DFT results

According to PBE, CsMnI3 [P63/mmc] has a lattice constant a of 8.379 Å and a c-axis lattice parameter of 6.961 Å. As measured, it has a = 8.18, c = 6.95 Å (single crystal, X-ray diffraction). According to PET-MAD-S 1.6 (machine-learned potential), a (11-20)-oriented surface of CuPt-ordered InGaP<sub>2</sub> [R3m] (6.0 Å thick film) has an E<sub>surf</sub> of 0.8 J m-2. According to PBEsol, substitutional Sb on the Sn site in ZrSnTe<sub>4</sub> [P-3m1] (1/4 substitution) has a density of states within about 0.4 eV of the Fermi energy of 0.471 states/eV per atom. At the r2SCAN level, InGa<sub>3</sub>Al<sub>2</sub>As<sub>6</sub> [Pm] shows a theoretical band gap of 1.0 eV. According to PBE+D3(BJ), a (001)-oriented surface of LiAgF<sub>4</sub> [P2<sub>1</sub>/c] (4.0 Å thick film) (remark: doubtful: it includes the strain energy of another functional's geometry) has an E<sub>surf</sub> of 0.4 J m-2. According to mBJ, substitutional Ti on the Hf site (site 2 of 2) in Hf<sub>3</sub>ZrO<sub>8</sub> [Pmm2] (1/6 substitution) has a theoretical max. energy gap near E<sub>F</sub> of 4.326 eV and a theoretical ε(lowest unoccupied) − ε(highest occupied) of 4.326 eV. According to PBEsol, W3Ge2Si4 [Fmm2] has a lattice constant a of 4.584 Å, a lattice parameter b of 13.75 Å, a c-axis lattice parameter of 7.948 Å, a D<sub>calc</sub> of 10.73 g/cc, an average nearest-neighbor distance ⟨d<sub>NN</sub>⟩ of 2.607 Å and a shortest interatomic contact of 2.594 Å. According to PBE, a (11-20)-oriented surface of In<sub>4</sub>AlP<sub>5</sub> [R3m] (4.1 Å thick film) has a theoretical minimum direct band gap of 2.015 eV. As measured, Al0.2In0.8P (P63mc) has a band gap of 1.8 eV (nanostructure, 300 K, broad cathodoluminescence peak assigned to the shell).